First-principles data

[r2SCAN+D3(BJ)] CO2-III: min. optical phonon freq. at Γ (imag. as negative) = 60.98 cm⁻¹
[DFT (PBEsol)] rock-salt NaCl (Fm-3m): unit-cell edge length a = 5.611 Å, density = 2.198 g/cm^3, ⟨d_NN⟩ = 2.805 Å, shortest Na–neighbor distance in the first coordination shell = 2.805 Å, distance from sodium to the furthest atom in its first coordination sphere = 2.805 Å [experiment: a = 5.64 Å (298 K), density = 2.164 g/cm³ (rocksalt, single crystal)]